Calculated properties

compound	symmetry	system	method	remark	result	lab value
ordered Ga0.125Al0.875N	#25	-	PBEsol	-	cell length a 3.107 Å; length of lattice vector b 6.213 Å; cell parameter along the c axis 8.779 Å; density 3.632 g/cm^3; average nearest-neighbor distance ⟨d_NN⟩ 1.896 Å	-
h-boron nitride	-	1 GPa	GFN1-xTB (tight binding)	without LO-TO splitting	highest Γ-point phonon frequency 1260 cm⁻¹	BN (hexagonal, AA' stacking, P63/mmc) at ambient pressure: highest zone-centre phonon 1367 cm⁻¹ (infrared spectroscopy)
O1-NiO2	P-3m1	-	r2SCAN	doubtful: it includes the strain energy of another functional's geometry	relative total energy (R-3m phase taken as zero) -7.99 meV/atom	-
ZrNiSi2	#123	-	PBEsol	-	density 6.045 g/cm^3; average nearest-neighbor distance ⟨d_NN⟩ 2.695 Å; cell length a 3.902 Å; cell parameter along the c axis 3.718 Å; average of the 12 shortest interatomic distances from the Zr site 2.716 Å	-
sphalerite (zinc sulphide)	-	+1.6% [001] uniaxial strain	PBE	-	cell volume per atom 20.3 Å³ per atom	unstrained ZnS (F-43m): volume 20.51 Å³/atom (diffraction)
SbGaN2	P-4m2	-	WC	-	mean density of states in a window of roughly ±0.2 eV centred on E_F 0.383 states/eV per atom; avg. Fermi velocity v_F 4.155 10⁵ m/s	-
SrEu3O4	#221	-	r2SCAN	-	mean density of states in a window of roughly ±0.2 eV centred on E_F 0.399 states/eV per atom; spin polarisation of the electronic states near the Fermi level 87.16 %; highest spin moment of any atom 6.670 μB	-
In3GaAs2Sb2	R3m	-	PBEsol	doubtful: it includes the strain energy of another functional's geometry	E_form -0.12 eV/atom	-
ordered Ge0.5Si0.5O2	#150	-	LAK	-	theoretical band-gap energy 4.33 eV	-
PbGeCSi	#6	biaxially strained by +0.5% in the (001) plane	PBEsol	-	cell length a 6.761 Å; length of lattice vector b 3.186 Å; cell parameter along the c axis 8.153 Å; density 6.197 g/cm^3; average nearest-neighbor distance ⟨d_NN⟩ 2.089 Å; smallest first-neighbour distance of germanium 2.369 Å	-
BiSbSeTe2	#160	-	PBE+D3(BJ)	-	lowest zone-center optical phonon frequency (negative if imaginary) 45.40 cm⁻¹	-
VSi5C6	#115	uniaxial strain ∥ [001]: +2.25%, transverse dimensions constant	PBEsol	doubtful	strain energy per atom 5.341 meV/atom	-
Mg3B2O6	Pnnm	-1.5% biaxial strain in the (010) plane	PET-OMat-S (machine-learned potential)	-	cell volume per atom 9.4 Å³ per atom	unstrained Mg3B2O6 (Pnnm): volume 9.29 Å³/atom (diffraction)
magnesium metastannate	#99	fixed MgGeO3 cell	PBE+D3(BJ)	-	m_e* 0.25 mₑ	-
Zr2Ni	#140	-	MACE-MPA-0 (machine-learned potential)	without LO-TO splitting	highest Γ-point phonon frequency 174 cm⁻¹	-
Pt5Pd2NiSi8	#6	uniaxial strain ∥ [010]: +2.4%, transverse dimensions constant	PBE	-	average nearest-neighbor distance ⟨d_NN⟩ 2.425 Å; smallest first-neighbour distance of platinum 2.379 Å; maximum first-shell bond length around platinum 2.980 Å	-
Ti3Co3Ge2Si	#189	under biaxial strain of +1% in the (0001) plane, other dimensions fixed	PBE	-	spin polarisation of the electronic states near the Fermi level 11.64 %; highest spin moment of any atom 0.274 μB; strain energy per atom 2.198 meV/atom; average in-plane normal stress (+ tensile, − compressive) 3.534 GPa	-
Ni3Zn3GaAs	#38	fixed Ni3Zn3GaSb cell	PBEsol	-	theoretical band-gap energy 0.00 eV	-
TiNiGe2Si2	C2	-	PBEsol	-	cell volume per atom 14.1 Å³ per atom	-
ScGaN2	R-3m	+1% biaxial strain in the (10-10) plane, other dimensions held	GW (G0W0@PBE)	-	theoretical band-gap energy 2.57 eV	-
PbHf3O4H6	Fm-3m	at 12 GPa	SevenNet-0 (machine-learned potential)	-	cell volume per atom 10.0 Å³ per atom	-
Pb2TiSnO6	#107	biaxially strained by -0.8% in the (001) plane	LDA	-	m_e* 0.31 mₑ	-
NbWTe4	#31	biaxially strained by +1.2% in the (100) plane	PBE	-	mean density of states in a window of roughly ±0.4 eV centred on E_F 0.379 states/eV per atom	-
GaAl2As3	P3m1	+0.8% uniaxial strain along [1-100]	GW (G0W0@PBE)	-	theoretical band-gap energy 1.82 eV	-
ordered Zr0.25Ti0.75Si	#6	-3% [010] uniaxial strain	r2SCAN	-	mean density of states in a window of roughly ±0.2 eV centred on E_F 0.295 states/eV per atom	-
CdHgZn6S8	P3m1	-	GLLB-SC	-	theoretical band-gap energy 1.94 eV	-
ordered ReS1.5Te0.5	#44	-	optB88-vdW	-	theoretical band-gap energy 0.00 eV	-
La2ScIn9	#164	biaxially strained by +2% in the (0001) plane	PBEsol	-	theoretical band-gap energy 0.00 eV	-
CrCdSTe	#156	-0.5% [1-100] uniaxial strain	PBE	-	magnetic moment per atom 0.90 μ_B/atom	-
TiSSe	-	free-standing 2D crystal	LDA	-	DOS at the Fermi level 0.350 states/eV per atom	-
Ho2Pr2Ni13B4	Cmmm	-	PBE	-	cell length a 12.00 Å; length of lattice vector b 12.30 Å; cell parameter along the c axis 3.901 Å	-
Al2PBr	#160	-	PBEsol+D3	-	hole conductivity effective mass (directional harmonic mean) 0.354 mₑ	-